CsTe<sub>4</sub> (space group Pbcm)
functional: r²SCAN+rVV10
bulk modulus: 14 GPa

Fe2CuGe2 (space group Pmma)
functional: r²SCAN
bulk modulus: 119 GPa

Be2SiO4 (space group R-3)
functional: r²SCAN+rVV10
bulk modulus: 193 GPa
measured: bulk modulus = 208.6 GPa (phenakite, 298 K)

Ag<sub>2</sub>MgGeTe<sub>4</sub> (space group I-4)
functional: r²SCAN
bulk modulus: 42 GPa

CaLaFeMoO<sub>6</sub> (space group Pc)
functional: r²SCAN+U
bulk modulus: 179 GPa

NbVGaC (space group P-3m1)
functional: r²SCAN
bulk modulus: 181 GPa

TiMnH<sub>4</sub> (space group P4/mmm)
functional: r²SCAN
bulk modulus: 91 GPa

PtCrO<sub>4</sub> (space group I4<sub>1</sub>md)
functional: r²SCAN+U
bulk modulus: 245 GPa

Mn<sub>3</sub>Ir<sub>5</sub> (space group Cmmm)
functional: r²SCAN
bulk modulus: 248 GPa

Sr<sub>2</sub>NiNbO<sub>6</sub> (space group I4/m)
functional: r²SCAN
bulk modulus: 166 GPa

CaAgPO<sub>4</sub> (space group Cmcm)
functional: r²SCAN
bulk modulus: 103 GPa

Li7W5O16 (space group P1)
functional: r²SCAN+U+rVV10
bulk modulus: 99 GPa

CoIn<sub>2</sub> (space group Fddd)
functional: GGA-PBEsol
bulk modulus: 104 GPa

KTlS (space group P2<sub>1</sub>/m)
functional: r²SCAN+rVV10
bulk modulus: 21 GPa

BaGdZn2Ge2 (space group P-3m1)
functional: r²SCAN
bulk modulus: 62 GPa

AgCd<sub>2</sub>AlTe<sub>4</sub> (space group I-42m)
functional: r²SCAN+rVV10
bulk modulus: 46 GPa

CdGa2GeN4 (space group I-42m)
functional: r²SCAN
bulk modulus: 180 GPa

HfTiRu2 (space group Fm-3m)
functional: r²SCAN
bulk modulus: 217 GPa

CeNiBC (space group P4/nmm)
functional: r²SCAN
bulk modulus: 136 GPa

Sc<sub>4</sub>AuCd<sub>3</sub> (space group P4/mmm)
functional: r²SCAN
bulk modulus: 82 GPa

K2Te (space group Fm-3m)
functional: r²SCAN+rVV10
bulk modulus: 15 GPa

Sr<sub>3</sub>Cr<sub>2</sub>O<sub>7</sub> (space group I4/mmm)
functional: r²SCAN+U
bulk modulus: 150 GPa

CuNb<sub>2</sub>S<sub>4</sub> (space group P3m1)
functional: r²SCAN+rVV10
bulk modulus: 70 GPa

ScTi<sub>2</sub>Co<sub>3</sub> (space group P4/mmm), spin-restricted
functional: r²SCAN
bulk modulus: 161 GPa

Sr-åkermanite (strontium magnesium disilicate)
functional: r²SCAN
bulk modulus: 95 GPa
measured: bulk modulus = 107 GPa (high-pressure synchrotron X-ray diffraction)

Al<sub>2</sub>CO (aluminum monoxycarbide) (space group R-3m)
functional: r²SCAN
bulk modulus: 204 GPa

kosmochlor (NaCrSi<sub>2</sub>O<sub>6</sub>)
functional: r²SCAN+U
bulk modulus: 133 GPa
measured: bulk modulus = 134 GPa (with a fitted pressure derivative of 2.0, by high-pressure x-ray diffraction, on a single crystal)

AgMg<sub>2</sub>AlTe<sub>4</sub> (space group I-42m)
functional: r²SCAN+rVV10
bulk modulus: 43 GPa

Ca<sub>6</sub>VO<sub>8</sub> (space group Fm-3m)
functional: r²SCAN
bulk modulus: 116 GPa

Ba(N<sub>3</sub>)Cl (space group P2<sub>1</sub>/m)
functional: r²SCAN
bulk modulus: 39 GPa

Ca<sub>2</sub>C<sub>3</sub> (space group C2/m)
functional: r²SCAN+rVV10
bulk modulus: 88 GPa
measured: bulk modulus = 84 GPa (monoclinic C2/m, synchrotron powder XRD on decompression)

fluorite-type strontium fluoride
functional: r²SCAN
bulk modulus: 74 GPa
measured: bulk modulus = 71.3 GPa (fluorite, 295 K, adiabatic, ultrasonic pulse)